Calculated properties

Formula; Symmetry; System; Method; Remark; Result; experimental value
Ti2PdSi2; P4/mbm; -; HSE06; -; average DOS within approximately ±0.4 eV of the Fermi level 0.362 states/eV per atom; -
NaZnAsO4 (100); I-4; 10.2 Å thick film; HSE06; -; electron affinity (EA) 3.68 eV; -
CdZnSe2 (11-20); R3m; 4.1 Å thick film; r2SCAN; -; surface energy per unit area 0.29 J/m²; -
ZnSnO3; Pnma; -; TASK; -; calculated band gap 2.87 eV; ZnSnO3 (R-3): optical gap 3.7 eV (at an unstated temperature, by optical absorption)
Au4Ag5In; -; (100)-cut slab, ca. 7 Å thick, in the ordered crystal's own setting, outermost Ag sites occupied by Li; r2SCAN; doubtful; average DOS within approximately ±0.2 eV of the Fermi level 0.231 states/eV per atom; -
CsRbSe; P4/nmm; -; PBEsol; -; bulk modulus K 15 GPa; -
HfTi2SnS8; P2/m; neutral S vacancy (next to 2 Sn and 1 Ti), 24-atom cell; r2SCAN+D3(BJ); -; calculated electronic gap between occupied and empty levels 0.000 eV; -
CrIr2Pd (11-20); R-3m; 8.0 Å thick film; PET-OMat-S (machine-learned potential); -; surface energy per unit area 2.39 J/m²; -
Hf2Zr2SiC2; Cmcm; -; AM05; doubtful: it includes the strain energy of another functional's geometry; energy relative to the composition-weighted average of Zr4SiC2 and Hf4SiC2 in their Cmcm forms 19.61 meV atom⁻¹; -
V3Mo (001); Cmcm; 6.4 Å thick film; vdW-DF3-opt2; doubtful: it includes the strain energy of another functional's geometry; surface energy per unit area 2.87 J/m²; -
MgZn5SSe5; Pm; neutral V(Se) (site 3 of 5), periodic cell with 24 atoms; AM05; -; "calculated maximum gap around the Fermi energy 1.185 eV; calculated electronic gap between occupied and empty levels 1.185 eV"; -
Sr3Cr2O8; C2; -; r2SCAN; -; ΔHf -2.71 eV per atom; -
SrGaSi; P-6m2; -; r2SCAN; -; average DOS within approximately ±0.4 eV of the Fermi level 0.330 states/eV per atom; -
HfTaB4; P6/mmm; (11-20) surface, 7.8 Å film; r2SCAN; -; workfunction 4.88 eV; -
Lu2W3O12; C2/c; -; r2SCAN; -; volume per atom 13.1 Å3/atom; -
Cd3HgGe2Te8; C2; -; r2SCAN+rVV10; doubtful: it includes the strain energy of another functional's geometry; energy relative to the composition-weighted average of Hg2GeTe4 and Cd2GeTe4 in their I-42m forms 0.642 meV atom⁻¹; -
Rb2LiAsO4; Cmc21; F substituting for O (site 3 of 3), 1 in 24; LDA; doubtful: it includes the strain energy of another functional's geometry; ΔE_sub 0.37 eV; -
Ta3V3RhNi; R3; -; PET-OMat-S (machine-learned potential); -; "polycrystalline shear wave velocity 2.697 km/s; Debye temperature ΘD from the average sound velocity 364.1 K"; -
In3Te4; R-3m; I substituting for Te (3-fold site), 1 in 16; r2SCAN+D3(BJ); -; average DOS within approximately ±0.4 eV of the Fermi level 0.228 states/eV per atom; -
ScNaV2O7; C2; -; DSH; -; calculated band gap 6.31 eV; -
β1-Cu3Al; Fm-3m; Pt substituting for Al, 1 in 8; r2SCAN; -; "lattice parameter a 5.792 Å; mean distance between the dopant and its 8 nearest neighbours 2.550 Å; volume change per atom 0.518 %"; -
Sc7AlN8; P2/m; neutral V(N) (site 1 of 4), 32-atom supercell, elemental reference states; PBEsol; -; defect formation enthalpy ΔHf 3.72 eV; -
NbSnS4; C2/m; nanosheet, 2L; r2SCAN+D3(BJ); -; cleavage energy 0.37 J/m²; -
ScRhPtIn (100); I-4m2; 10.7 Å thick film; r2SCAN; -; "mean nearest-neighbour distance 2.722 Å; slab thickness between the outermost nuclei 9.280 Å; smallest interatomic separation 2.560 Å"; -